Computed values

zinc-blende cadmium monosulfide (space group F-43m, cubic) by BLYP → a-axis lattice constant 6.038 angstrom; vs observed: a = 5.825 Å (zincblende, 298 K)
Hf2Au (space group I4/mmm) by r²SCAN → ΔHf -0.47 eV atom⁻¹
cementite (triiron carbide) by r2SCANh → local spin moment on Fe 2.78 Bohr magnetons
brannerite-type magnesium metavanadate by GGA-PBEsol → volume per atom 11.0 Å3/atom; vs observed: volume = 11.28 Å³/atom (diffraction)